Benchmark for Hf3As (C2/c)

Volume. Experiment gives 19.83 Å³/atom (diffraction). Calculations give 19.93 Å³/atom with r2SCAN meta-GGA.